{"compound": "TaPt", "space_group": "Pmma", "method": "HSE06", "volume [Å³ per atom]": 16.1}
{"compound": "Na2SrSiO4", "space_group": "I-42m", "method": "optB88-vdW", "volume [Å³ per atom]": 13.2}
{"compound": "Cd3HgS2Se2", "space_group": "R3m", "system": "+2% biaxial strain in the (10-10) plane", "method": "r²SCAN", "volume [Å³ per atom]": 27.7}
{"compound": "trigonal MoWSi2C4", "space_group": "P3m1", "method": "r²SCAN", "volume [Å³ per atom]": 11.5}
{"compound": "rhombohedral scandium sulfide (Sc2S3)", "space_group": "R-3", "system": "at a pressure of 1 GPa", "method": "r2SCAN+D3(BJ)", "volume [Å³ per atom]": 21.1}
{"compound": "AuCaSb", "space_group": "F-43m", "observed": "AuCaSb (P63/mmc): volume = 23.85 Å³/atom (diffraction)", "method": "r2SCAN+D3(BJ)-ATM", "volume [Å³ per atom]": 25.4}
{"compound": "monoclinic intermetallic CoPd3Ni8", "space_group": "C2/m", "method": "EAM (force field)", "volume [Å³ per atom]": 12.0}
{"compound": "hexagonal intermetallic Mn3Pb", "space_group": "P63/mmc", "method": "r²SCAN", "remark": "doubtful", "volume [Å³ per atom]": 18.2}
{"compound": "triclinic In5GaP4As2", "space_group": "P1", "method": "PET-OMAD-S+D3(BJ) (machine-learned potential)", "volume [Å³ per atom]": 24.6}
{"compound": "tetragonal intermetallic Zr2Fe", "space_group": "I4/mcm", "observed": "volume = 19.01 Å³/atom (diffraction)", "method": "HISS", "volume [Å³ per atom]": 18.6}
{"compound": "rhombohedral potassium rubidium yttrium iodide (K2RbYI6)", "space_group": "R3", "method": "PBEsol", "volume [Å³ per atom]": 47.6}
{"compound": "spinel Zn2SnO4", "method": "HSE06", "volume [Å³ per atom]": 11.5}